trigonal Ag5SnPbO6 (space group P312), -0.75% strain applied along the [11-20] axis by MACE-MPA-0 (machine-learned potential) → strain-induced change in total energy 0.203 meV atom⁻¹, σ (uniaxial, tension positive) -0.581 GPa
tetragonal Ni2HgSi (space group P4/mmm), at p = 16 GPa by PBE → relative change in volume ΔV/V_0 -8.791 %
cubic HfW2 (space group Fd-3m), in the HfV2 lattice by r²SCAN → computed energy band gap 0.00 eV
tetragonal YInN2 (space group P4/mmm) by PET-OMAD-S (machine-learned potential) → G_Hill 102.3 GPa, VRH Young's modulus 253.6 GPa, elastic modulus C11 312.4 GPa, elastic modulus C12 79.04 GPa, elastic modulus C13 95.15 GPa, elastic modulus C33 294.9 GPa
tetragonal WIrO6 (space group P4/mmm) by PBE → cell volume per atom 13.6 A^3/atom
trigonal W2MoReS8 (space group P3m1) by GFN1-xTB (tight binding) (remark: doubtful: it relaxed to a cell whose proportions differ from the given one's by over 8%) → cell volume per atom 17.3 A^3/atom
ilmenite-type CaSnO3, +1% strain applied along the [0001] axis by rev-vdW-DF2 → computed lowest direct band-gap energy E_dir 3.048 eV
cubic SrHfO3 (space group Pm-3m), at 3 GPa by GLLB-SC → computed lowest direct band-gap energy E_dir 7.062 eV [experimental value: SrHfO3 (Pnma): band gap 6.1 eV (film, spectroscopic ellipsometry)]
monoclinic Ti3WGe3Si5 (space group P2) by PET-OMAD-S (machine-learned potential) → cell volume per atom 14.2 A^3/atom
tetragonal LaZnPO (space group P4/nmm), +0.5% (100) biaxial strain by PET-OMAD-S (machine-learned potential) → cell volume per atom 17.6 A^3/atom
anatase-type SnO2 (space group I4_1/amd) by PBEsol → frequency of the lowest Γ-point optical mode (negative values denote imaginary frequencies) 144.3 cm⁻¹, mean clamped-ion dielectric constant 4.183, long-wavelength index of refraction (isotropic average) 2.045 [experimental value: SnO2 (P42/mnm): electronic permittivity 4.1 (approximate value); SnO2 (rutile, P42/mnm): refractive index 2 (approximate)]
hexagonal Hf9Mo4Fe (space group P6_3/mmc) by PBE → largest local magnetic moment (spin contribution) 0.000 μ_B
1T-HfSe2, ε_biax = +1% in the (0001) plane, all other strains zero by vdW-DF2 → harmonic mean of the directional hole effective masses 0.641 m0, strain-induced change in total energy 2.171 meV atom⁻¹, mean in-plane stress σ_∥ (positive = tensile) 1.228 GPa
trigonal ScGe2SbTe5 (space group P3m1), ε_biax = +2.4% in the (0001) plane, all other strains zero by rev-vdW-DF2 → harmonic mean of the directional hole effective masses 0.193 m0, strain-induced change in total energy 9.847 meV atom⁻¹, mean in-plane stress σ_∥ (positive = tensile) 2.181 GPa
Nb4VC5 (space group R-3m), at 4 GPa by PBEsol → relative change in volume ΔV/V_0 -1.215 %
rhombohedral MgCd3Zn3Se7 (space group R3m) by PBEsol → cell volume per atom 25.4 A^3/atom